DFT results

formula & symmetry & case & theory & result & measured \\
\hline
GaZn2NaO4 & No. 121 & +2% biaxial strain in the (110) plane & PBEsol & volume 12.5 Å³ per atom & - \\
AlInScN3 & No. 156 & +2% biaxial strain in the (0001) plane & OFR2 & energy relative to the unstrained cell 12.32 meV/atom; mean in-plane stress, positive in tension 9.188 GPa & - \\
VGaO4 & No. 63 & - & HSE06 & calculated band gap 4.76 eV & - \\
GeHfO3 & P21/m & - & PET-OMAD-S (machine-learned potential) & shear modulus (Hill average) 52.44 GPa; Young's modulus (Hill average) 132.7 GPa; Poisson's ratio (Hill average) 0.265; longitudinal speed of sound in a polycrystal 4.671 km/s; transverse speed of sound in a polycrystal 2.641 km/s; elastic Debye temperature 369.9 K & - \\
Mo3NbHf2 & No. 166 & - & PBEsol & resistivity at 300 K 14.0 μΩ cm & - \\
CsRbK2Cd4As4 & C2/m & +1.2% uniaxial strain along [001] & PBEsol & energy relative to the unstrained cell 0.467 meV/atom; uniaxial stress, positive in tension 0.563 GPa & - \\
HfNiAs & P63/mmc & - & HSE06 & energy of formation -0.91 eV per atom & - \\
AlGaN2 & No. 26 & -3% biaxial strain in the (001) plane & HSE06 & calculated band gap 4.59 eV & - \\
Cu2V2TiTa3 & No. 25 & - & SevenNet-0 (machine-learned potential) & shear modulus (Hill average) 41.43 GPa; Young's modulus (Hill average) 115.2 GPa; highest zone-centre vibration of the computed cell 310.6 cm⁻¹; energy of mixing from Ti2VCu and Ta2VCu in the P42/mmc structure -7.871 meV/atom; Poisson's ratio (Hill average) 0.391; longitudinal speed of sound in a polycrystal 4.593 km/s & - \\
chalcopyrite CdGeAs2 & - & - & HSE06 & calculated band gap 0.43 eV & band gap = 0.57 eV \\
Li2RbSb & No. 225 & - & SevenNet-l3i5 (machine-learned potential) & energy of formation -0.41 eV per atom & - \\
PtSb2 & Fm-3m & - & r2SCAN+rVV10 & volume 23.6 Å³ per atom & PtSb2 (Pa-3): volume = 22.28 Å³/atom (diffraction) \\